Compound & Space group & Case & observed & Functional & Result \\
\hline
rhombohedral TlGaF$_{6}$ & R$\bar{3}$ & - & - & HSE06 & calculated band gap E$_{g}$ 4.94 eV \\
rhombohedral PbCd$_{3}$S$_{3}$Te & R3m & - & - & PBEsol & directionally averaged hole effective mass (harmonic mean) 0.491 mₑ \\
monoclinic C$_{6}$H$_{2}$F$_{4}$O$_{2}$ & P2$_{1}$/c & (010)-plane biaxial strain: +3%, cell clamped out of plane & - & HSE06+D3(BJ) & electron effective mass 0.62 mₑ \\
trigonal AgGaO$_{2}$ & P3m1 & - & - & AFQMC & E$_{coh}$ per atom 4.201 eV atom⁻¹ \\
orthorhombic Nb$_{3}$Al$_{2}$Mo$_{3}$ & Immm & - & - & HSE06 & density of states within about 0.2 eV of the Fermi energy 0.401 states/eV per atom \\
orthorhombic Mg$_{3}$MoN$_{4}$ & Pmn2$_{1}$ & - & - & PBEsol+DMFT & calculated band gap E$_{g}$ 3.60 eV \\
tetragonal CdZnSe$_{2}$ & P4/mmm & - & - & PET-OMAD-S (machine-learned potential) & C44 26.96 GPa; Voigt-Reuss-Hill Poisson ratio ν$_{VRH}$ 0.296; longitudinal acoustic velocity (polycrystalline average) 4.078 km s⁻¹; aggregate shear-wave velocity V$_{S}$ 2.195 km s⁻¹; elastic Debye temperature θ$_{D}$ 266.5 K \\
Cs2KHS2O8 & C2/m & - & - & r2SCAN & formation energy from the elements -1.86 eV atom⁻¹ \\
BaPdS3 & P63/mmc & - & - & PBEsol & V/N 22.1 Å^3/atom \\
ZnAl2GeO6 & P-3m1 & - & - & r2SCAN+D3(BJ) & formation energy from the elements -2.40 eV atom⁻¹ \\
monoclinic Mg$_{3}$Pt$_{2}$Al$_{4}$ & C2/m & - & - & BEEF-vdW & formation energy from the elements -0.54 eV atom⁻¹ \\
tetragonal V$_{2}$Cu$_{5}$Pd & P$\bar{4}$m2 & - & - & mBEEF & formation energy from the elements 0.07 eV atom⁻¹ \\
β-Li3TaO4 & C2/c & - & smallest direct gap 4.85 eV (diffuse reflectance) & HSE06 & calculated E$_{g}$ (direct) 6.322 eV \\
MgCePt2P2 & P-3m1 & - & - & LDA & calculated band gap E$_{g}$ 0.00 eV \\
HfO$_4$V & P$\bar{4}$2$_1$m & on the lattice of HfNbO4 & - & TPSS & net magnetic moment μ 0.17 Bohr magnetons per atom \\
Ba2BiVN4 & P4mm & - & - & rev-vdW-DF2 & V/N 18.4 Å^3/atom \\